First-principles data

Q: What does DFT (PBE) give for AlN (space group F-43m) (-1% biaxial strain in the (111) plane) (remark: doubtful)?
A: The hole effective mass (harmonic mean over directions) is 0.658 mₑ.

Task: estimate the DFT (PBEsol) result for Zr<sub>4</sub>HfO<sub>10</sub> (space group R-3m).
Answer: hole effective mass (harmonic mean over directions) 0.708 mₑ

Task: estimate the DFT (PBE) result for Al3P2As (space group P3m1).
Answer: hole effective mass (harmonic mean over directions) 0.311 mₑ

Q: What does DFT (LDA) give for GeSi<sub>2</sub>N<sub>4</sub> (space group Pm) ((100) in-plane biaxial strain of -1.2%) (remark: doubtful)?
A: The hole effective mass (harmonic mean over directions) is 1.535 mₑ.

Task: estimate the DFT (PBEsol) result for B12GeC2 (space group Cm) (+2.4% uniaxial strain along [001], other dimensions held) (remark: doubtful).
Answer: hole effective mass (harmonic mean over directions) 0.659 mₑ

Q: What does PBEsol+D3(BJ) give for H<sub>2</sub>ZnSO<sub>5</sub> (space group P-1) ((100) in-plane biaxial strain of -3.6%, no out-of-plane cell relaxation) (remark: doubtful: the differences between the cells may be largely numerical noise or rounding)?
A: The hole effective mass (harmonic mean over directions) is 1.711 mₑ.

Task: estimate the SCAN result for SnGeO<sub>2</sub> (space group P2<sub>1</sub>/m).
Answer: hole effective mass (harmonic mean over directions) 0.594 mₑ

Q: What does DFT (PBE) give for HfTi<sub>3</sub>O<sub>8</sub> (space group C2/m) (uniaxial strain ∥ [010]: +3%, transverse dimensions constant)?
A: The hole effective mass (harmonic mean over directions) is 2.054 mₑ.

Q: What does DFT (r2SCAN) give for delta-GaSe (+0.5% [11-20] uniaxial strain)?
A: The hole effective mass (harmonic mean over directions) is 0.305 mₑ.
Experiment gives GaSe (P63mc) a hole mass of 1.33 m_e (film, 2 layers, in the basal plane, room-temperature ARPES).

Task: estimate the DFT (PBE) result for YTaO<sub>4</sub> (space group P-4m2).
Answer: hole effective mass (harmonic mean over directions) 1.346 mₑ

Q: What does PW91 give for KNaH<sub>4</sub>N<sub>2</sub> (space group Pm) (under an applied pressure of 1.5 GPa)?
A: The hole effective mass (harmonic mean over directions) is 1.137 mₑ.

Q: What does rev-vdW-DF2 give for Ge4SSe3 (space group Pm) (-1% biaxial strain in the (001) plane) (remark: doubtful)?
A: The hole effective mass (harmonic mean over directions) is 0.569 mₑ.

Q: What does PBE+U give for Pb<sub>3</sub>ZrTi<sub>2</sub>O<sub>9</sub> (space group P4/mmm) (remark: doubtful)?
A: The hole effective mass (harmonic mean over directions) is 1.633 mₑ.

Q: What does DFT (PBE) give for Zn<sub>3</sub>InGaO<sub>6</sub> (space group R3m) (+1% [0001] uniaxial strain) (remark: doubtful: the differences between the cells may be largely numerical noise or rounding)?
A: The hole effective mass (harmonic mean over directions) is 0.890 mₑ.

Q: What does GFN1-xTB (tight binding) give for GeSi5N8 (space group Pm) (-0.75% biaxial strain in the (100) plane)?
A: The hole effective mass (harmonic mean over directions) is 1.827 mₑ, the strain energy is 1.353 meV per atom and the average in-plane stress (σ<sub>xx</sub> + σ<sub>yy</sub>)/2 (tensile > 0) is -2.518 GPa.

Q: What does DFT (LDA) give for Rb2PbGeO4 (space group C2) (remark: doubtful)?
A: The hole effective mass (harmonic mean over directions) is 3.191 mₑ.

Q: What does DFT (PBEsol) give for Mg<sub>2</sub>ZnO<sub>3</sub> (space group P-3m1) ((11-20) in-plane biaxial strain of -1%)?
A: The hole effective mass (harmonic mean over directions) is 1.058 mₑ, the strain energy is 2.331 meV per atom and the average in-plane stress (σ<sub>xx</sub> + σ<sub>yy</sub>)/2 (tensile > 0) is -3.704 GPa.

Task: estimate the DFT (PBE) result for GeSi<sub>3</sub>O<sub>8</sub> (space group P312) (remark: doubtful).
Answer: hole effective mass (harmonic mean over directions) 2.116 mₑ

Q: What does DFT (PBE) give for LaFeO<sub>3</sub> (space group R3m) (remark: doubtful)?
A: The hole effective mass (harmonic mean over directions) is 0.820 mₑ.

Task: estimate the DFT (LDA) result for α-cristobalite SiO<sub>2</sub> (space group P4<sub>1</sub>2<sub>1</sub>2) ((110) in-plane biaxial strain of +3%, no out-of-plane cell relaxation).
Answer: hole effective mass (harmonic mean over directions) 1.745 mₑ

Task: estimate the DFT (PBEsol) result for K<sub>2</sub>BiCPO<sub>7</sub> (space group P2<sub>1</sub>/m) (+4.5% [100] uniaxial strain) (remark: doubtful).
Answer: hole effective mass (harmonic mean over directions) 1.447 mₑ

Task: estimate the DFT (PBEsol) result for GeSiO<sub>4</sub> (space group P2<sub>1</sub>) (remark: doubtful).
Answer: hole effective mass (harmonic mean over directions) 2.713 mₑ

Q: What does DFT (PBEsol) give for Al3PAs2 (space group P3m1)?
A: The hole effective mass (harmonic mean over directions) is 0.269 mₑ, the modulus of rigidity (Hill average) is 41.55 GPa, the Hill-averaged Young's modulus is 105.6 GPa, the elastic stiffness constant C<sub>11</sub> is 140.4 GPa and the elastic stiffness constant C<sub>12</sub> is 49.44 GPa.

Task: estimate the DFT (PBEsol) result for Bi<sub>2</sub>MnGeTe<sub>5</sub> (space group P3m1).
Answer: hole effective mass (harmonic mean over directions) 0.099 mₑ and maximum local spin moment 4.478 Bohr magnetons

Q: What does DFT (r2SCAN) give for SnGeO4 (space group Cmmm) (+3% biaxial strain in the (010) plane)?
A: The hole effective mass (harmonic mean over directions) is 1.401 mₑ, the strain energy is 36.34 meV per atom and the average in-plane stress (σ<sub>xx</sub> + σ<sub>yy</sub>)/2 (tensile > 0) is 17.26 GPa.

Q: What does DFT (PBEsol) give for TaNbO5 (space group Pm) (-0.8% biaxial strain in the (001) plane) (remark: doubtful)?
A: The hole effective mass (harmonic mean over directions) is 2.099 mₑ.

Q: What does revTPSS give for HfGeO<sub>4</sub> (space group P-42<sub>1</sub>m) ((001) in-plane biaxial strain of +1.2%)?
A: The hole effective mass (harmonic mean over directions) is 1.887 mₑ, the strain energy is 3.199 meV per atom and the average in-plane stress (σ<sub>xx</sub> + σ<sub>yy</sub>)/2 (tensile > 0) is 4.108 GPa.

Q: What does revPBE give for YTlSSe (space group R3m)?
A: The hole effective mass (harmonic mean over directions) is 0.318 mₑ.

Task: estimate the DFT (PBEsol) result for a 2D form of NaBiCl<sub>4</sub>.
Answer: hole effective mass (harmonic mean over directions) 2.268 mₑ

Q: What does DFT (PBEsol) give for Cs<sub>4</sub>Au<sub>6</sub>S<sub>5</sub> (space group P31m) (under an applied pressure of 2 GPa)?
A: The hole effective mass (harmonic mean over directions) is 2.011 mₑ.

Q: What does DFT (LDA) give for YBi2O4Cl (space group P4/mmm) (remark: doubtful)?
A: The hole effective mass (harmonic mean over directions) is 1.015 mₑ.

Task: estimate the DFT (LDA) result for CaBaZr<sub>2</sub>O<sub>6</sub> (space group Amm2) (remark: doubtful).
Answer: hole effective mass (harmonic mean over directions) 2.286 mₑ